Simulation summary

According to PBE, ThCr2Si2-type LaCo2P2 has a density of 6.616 g/cm^3, a mean NN distance of 2.400 angstrom, an a-axis length of 3.783 angstrom and a ⟨d_NN⟩ (P site, 4-fold coordination) of 2.215 angstrom. As measured, it has a = 3.815, c = 11.04 Å.
According to PBEsol, sodium chromite (NaCrO2) (C2/m, monoclinic) ((001) biaxial strain, ε = -1.5%) has a directionally averaged hole effective mass (harmonic mean) of 2.264 m_e, a largest on-site spin moment of 2.651 Bohr magnetons, a ΔE vs. the undeformed cell of 4.544 meV per atom and a mean in-plane stress (negative in compression) of -4.649 GPa.
At the PBE level, SrCaMn2Bi4 (P4mm) (remark: not the ground state) shows a net magnetic moment μ of 0.97 μ_B/atom.
At the vdW-DF-C09 level, rock-salt tin arsenide shows a density of states within about 0.2 eV of the Fermi energy of 0.317 states/eV per atom and a Fermi velocity averaged over the Fermi surface of 14.92 10⁵ m/s.